DFT-PBEsol run on InGaZnO4 [R3m], -3.6% uniaxial strain along [0001] finished: lattice parameter a = 3.360 Å, cell parameter along the c axis = 24.87 Å, crystallographic density Dx = 6.431 g cm⁻³, mean NN distance = 1.967 Å, shortest Zn nearest-neighbour distance = 1.948 Å, distance from Zn to its farthest first-shell neighbor = 1.996 Å [measured: InGaZnO4 (amorphous): density 5.9 g/cm³ (film, X-ray reflectivity)]
DFT (LDA) run on carbon (C) [R-3m, No. 166] finished: cell volume per atom = 8.9 Å³/atom [measured: C (Fd-3m): volume 5.67 Å³/atom (293 K, diffraction)]